Computed values

compound; symmetry; case; method; remark; result; measured
Ir4P4STe3; R3; under biaxial strain of -1.5% in the (0001) plane; MACE-MPA-0 (machine-learned potential); -; atomic volume 17.8 Å3/atom; -
Au3Ca2Sr; P4/mmm; with the lattice vectors of SrCa2Zn3; DFT-PBEsol; -; electrical resistivity at 300 K 16.5 uOhm cm; -
AsB4N2P; R3m; -1.5% strain along [0001], no Poisson relaxation; GFN1-xTB (tight binding); -; "strain energy 3.775 meV per atom; σ (uniaxial, tension positive) -8.824 GPa"; -
AgGa2V; P4/mmm; -; DFT-PBEsol; -; "elastic stiffness coefficient c33 177.4 GPa; elastic stiffness coefficient c44 28.21 GPa; direction-averaged Drude plasma frequency 4.021 eV; bare in-plane plasma frequency ωp,ab 4.057 eV; c-axis Drude plasma frequency 3.946 eV; orientation-averaged ρλ product 15.38 10⁻¹⁶ Ω m²"; -
Cu2ZrP2; P-3m1; +3% uniaxial strain along [0001]; DFT (LDA); -; lowest optical phonon frequency at Γ (imaginary shown as negative) 112.4 1/cm; -
HfPd6Zn; P4/mmm; -; PET-OMat-S (machine-learned potential); -; "Hill shear modulus 54.82 GPa; VRH Young's modulus 147.2 GPa; elastic stiffness coefficient c11 201.6 GPa; elastic stiffness coefficient c12 129.5 GPa; elastic stiffness coefficient c13 137.5 GPa; elastic stiffness coefficient c33 185.2 GPa"; -
1T-tantalum diselenide; -; uniaxial strain ∥ [11-20]: -0.8%; rev-vdW-DF2; without LO-TO splitting; top zone-centre optical mode 261 1/cm; -
AuBaScTe3; Cmcm; -; DFT-PBEsol; -; lowest optical phonon frequency at Γ (imaginary shown as negative) -30.93 1/cm; -
AsAuBa2; R-3m; -; DFT-PBEsol; -; "Hill shear modulus 13.63 GPa; VRH Young's modulus 35.18 GPa; elastic stiffness coefficient c11 53.16 GPa; elastic stiffness coefficient c12 17.73 GPa; elastic stiffness coefficient c13 24.15 GPa"; -
ZrIr2Ga; I4/mmm; on the lattice of TiIr2Ga; HSE12s; -; "density of states within about 0.2 eV of the Fermi energy 0.167 states/eV per atom; mean carrier speed at the Fermi energy 10.59 10⁵ m/s"; -
HfMnNiTi; P4mm; with the lattice vectors of HfTiMnRh; DFT-HSE06; -; lowest optical phonon frequency at Γ (imaginary shown as negative) 114.4 1/cm; -
Co2TiSi2; I4/mmm; -; DFT-PBEsol; -; compression modulus 196 GPa; -
CdOSrTe; P63mc; with the lattice vectors of SrZnOTe; DFT-r2SCAN; without LO-TO splitting; top zone-centre optical mode 549 1/cm; -
In2Al2NAs3; Amm2; -; DFT (LDA); -; density of states within about 0.2 eV of the Fermi energy 0.137 states/eV per atom; -
MnPt; Pm-3m; -; DFT-PBEsol; not the ground state; total magnetic moment per atom 2.23 μB per atom; -
AlInN3Sc; P3m1; uniaxial strain ∥ [1-100]: -2.25%; DFT-r2SCAN; -; "strain energy 6.360 meV per atom; σ (uniaxial, tension positive) -8.337 GPa"; -
aluminium tantalate; P2/c; -; PET-MAD-S 1.6 (machine-learned potential); -; atomic volume 10.1 Å3/atom; AlTaO4 (C2/m): volume = 11.73 Å³/atom (diffraction)
Ta2Nb2Pt; Cm; -; BEEF-vdW; -; density of states within about 0.2 eV of the Fermi energy 0.843 states/eV per atom; -
AgIn; P-1; -; DFT-r2SCAN; -; enthalpy of formation -0.03 eV/atom; -
LaCuAs; P63/mmc; -; DFT-r2SCAN; -; atomic volume 21.5 Å3/atom; -
Br3Cl2Tl5; C2/m; -; optB88-vdW; -; enthalpy of formation -1.18 eV/atom; -
H6NaOsY; F-43m; external pressure of 8 GPa; DFT-PBEsol; -; "lattice parameter a 6.754 angstrom; density 6.645 g/cm³; mean NN distance 1.856 angstrom"; -
InAl4As4Sb; R3m; -; DFT-r2SCAN; -; electron effective mass 0.11 m0; -
AlGaSTe2; Cc; -; DFT-PBEsol; -; compression modulus 26 GPa; -